- K2O6BrCl [#160], iodine dopant on a chlorine site (I(Cl)), 1 in every 4 substituted: r2SCAN lattice constant a 5.926 Å, lattice constant c 16.68 Å, mean distance from the doped site to its 3 nearest neighbours 1.813 Å, change in volume per atom 1.602 %
- HfZrTi2Si8 [#8]: r2SCAN formation energy -0.57 eV/atom
- Mg2GeO4 [Fd-3m], neutral Ge vacancy, 28-atom cell: PBEsol (remark: doubtful: the cell, or its vacuum, may be too small for this result) largest spin moment on one atom 0.706 μB
- Au2O3 [#43]: PBEsol volume 13.4 Å³/atom; vs experiment: volume = 12.95 Å³/atom (diffraction)